First-principles data

alpha-Bi₂O₅Se (Aem2, #39)
functional: r2SCANh
a-axis length: 11.496 Å
b-axis lattice constant: 16.343 Å
lattice parameter c: 5.488 Å
experiment: a = 11.425, b = 16.244, c = 5.487 Å (293 K, diffraction, on the paper's own axes)

C15 ZrFe2 (Fd-3m)
functional: optB86b-vdW
G_iso: 70.1 GPa
Young's modulus of a randomly oriented polycrystal: 184 GPa
ν_iso: 0.313
elastic stiffness c11: 237 GPa
elastic stiffness c12: 127 GPa
elastic stiffness c13: 127 GPa
experiment: shear modulus 75.6 GPa (C15 Laves, polycrystal, corrected for porosity, ultrasonic pulse-echo), Young's modulus 186 GPa (polycrystal, sound velocities), Poisson's ratio 0.26 (polycrystal, derived from the sound-velocity E and G of Okada et al.)

LaOs₄Sb₁₂ (Im3̄, #204)
functional: PBE0
E_form: -0.33 eV per atom

δ-AuSn (P63/mmc)
functional: PBE0
E_form: -0.11 eV per atom
experiment: formation enthalpy -30.5 kJ/mol (at 273 K, by metal solution calorimetry)

monoclinic KClO3 (P21/m)
functional: DFT-PBEsol
E_form: -0.83 eV per atom
experiment: formation enthalpy -397.73 kJ/mol (298.15 K)

spinel cadmium dichromium tetraoxide
functional: vdW-DF-cx
cell volume per atom: 11.3 Å^3/atom
experiment: volume 11.34 Å³/atom (diffraction)

Cu₂O₂Sr (I4₁/amd, #141)
functional: DFT-PBE
E_form: -1.37 eV per atom

Ba₂GdInTe₅ (Cmc2₁, #36)
functional: rev-vdW-DF2
remark: in its own antiferromagnetic order
magnetic moment per atom: 0.00 Bohr magnetons per atom

layered perovskite lanthanum dititanate (P2₁, #4)
functional: revPBE
cell volume per atom: 13.4 Å^3/atom
experiment: volume 12.65 Å³/atom (diffraction)

NaI (Fm-3m)
functional: optB88-vdW
TO phonon frequency at Γ: 119 cm^-1
experiment: zone-centre TO phonon 117 cm⁻¹ (infrared reflectivity oscillator fit)

szomolnokite (FeSO₄·H₂O)
functional: rVV10
E_form: -1.23 eV per atom
experiment: formation enthalpy -1243 kJ/mol for FeH2SO5 (298.15 K, compiled experimental value)

CdIn2S4 (Fd-3m)
functional: revPBE+D3
calculated band gap E_g: 1.41 eV
experiment: band gap 2.28 eV (300 K, indirect, absorption)